First-principles data

compound	space group	system	functional	remark	result	experiment
tetragonal lanthanum oxytelluride	I4/mmm	biaxial ε∥ = -2%, (001) plane	HSE06	-	calculated direct band gap 3.003 eV	-
HfZrO4	Pc	-0.5% uniaxial strain along [100]	r2SCAN	-	energy relative to the unstrained structure 0.208 meV/atom; uniaxial stress (tension positive) -1.108 GPa	-
orthorhombic Ge2 O8 Si1 Sn1	Imm2	-	rigid-ion Morse (force field)	without LO-TO splitting	highest Γ-point phonon frequency 998 cm^-1	-
cubic Al1 Bi4 Ga3	P-43m	using the AlGa3Sb4 cell parameters	PBE	doubtful	average DOS within approximately ±0.2 eV of the Fermi level 0.048 states/eV per atom	-
CoF2	P42/mnm	-	PBE	-	mean atomic volume 12.0 Å³/atom	volume = 11.68 Å³/atom (diffraction)
hexagonal N6 Nb5	P63/mcm	biaxial ε∥ = +3%, (11-20) plane	PET-OMat-S (machine-learned potential)	-	mean atomic volume 11.8 Å³/atom	unstrained N6 Nb5 (P63/mcm): volume = 11.02 Å³/atom (diffraction)
Mg4N	Pm-3m	-	r2SCAN	doubtful: it includes the strain energy of another functional's geometry	E_form -0.26 eV per atom	-
alpha-quartz silicon dioxide	P3221	under uniaxial strain of +1% in the [1-100] direction	HSE06	-	calculated E_gap 7.48 eV	unstrained SiO2 (quartz, P3121): band gap = 9.0 eV (approximate)
Zr4NbN5	I4/mmm	-	MACE-MPA-0 (machine-learned potential)	-	elastic tensor component C44 80.94 GPa; polycrystalline Poisson's ratio ν (Hill average) 0.312; isotropic aggregate VP 7.527 km s⁻¹; speed of sound (shear waves, polycrystal) 3.932 km s⁻¹; θD from the mean sound velocity 572.0 K	-
cubic Eu1 Mn4 P12	Im-3	-	PBE+U	-	maximum local spin moment 6.680 Bohr magnetons	-
trigonal Ga1 In2 P3	P3m1	biaxial ε∥ = +2%, (0001) plane	r2SCAN	-	calculated direct band gap 0.671 eV	-
beta-molybdenum digermanide	I4/mmm	-	SevenNet-l3i5 (machine-learned potential)	-	softest optical mode frequency at q = 0 (negative if unstable) 145.9 cm^-1	-
rutile palladium dioxide	-	-	PBEsol	-	average DOS within approximately ±0.2 eV of the Fermi level 0.820 states/eV per atom	-
monoclinic Hf2 O9 Pb3 Ti1	Pm	-	r2SCAN	doubtful	cell length c 12.15 Å	-
orthorhombic Au1 Pd1	Imm2	-	SevenNet-l3i5 (machine-learned potential)	-	E_form -0.09 eV per atom	-
trigonal Al2 Ga1 N1 P2	P3m1	P = 4.5 GPa	r2SCAN0	-	calculated direct band gap 1.203 eV	-
hexagonal titanium aluminide	P-6m2	-	r2SCAN	-	softest optical mode frequency at q = 0 (negative if unstable) 187.4 cm^-1	-
monoclinic Al1 As8 Ga4 In3	Pm	-	PBE+D3	doubtful: it includes the strain energy of another functional's geometry	E_form -0.33 eV per atom	-
trigonal As1 Bi1 Cl1 Cu1	P3m1	-	PBE+D3(BJ)	-	a 3.885 Å; cell length c 8.173 Å; volumetric mass density 5.953 g/cm^3; mean nearest-neighbour (NN) spacing 2.445 Å	-
tetragonal Sn2 Ti1	I4/mcm	-	r2SCAN	-	E_form -0.19 eV per atom	-
rhombohedral silicon carbide	R3m	-	r2SCAN	-	average DOS within approximately ±0.2 eV of the Fermi level 0.144 states/eV per atom	-
MoMnP2	P-3m1	-	PBE	-	E_form -0.58 eV per atom	-
orthorhombic Cu1 Na3 O2	Ibam	biaxial ε∥ = -2.4%, (001) plane	PET-OMat-S (machine-learned potential)	-	mean atomic volume 13.6 Å³/atom	-
CaF2-type cobalt disilicide	-	biaxial ε∥ = +1.5%, (001) plane	PBE	-	average DOS within approximately ±0.2 eV of the Fermi level 0.358 states/eV per atom; average band velocity magnitude at EF 7.201 10⁵ m/s; energy relative to the unstrained structure 3.618 meV/atom; average in-plane stress (tensile positive) 3.065 GPa	-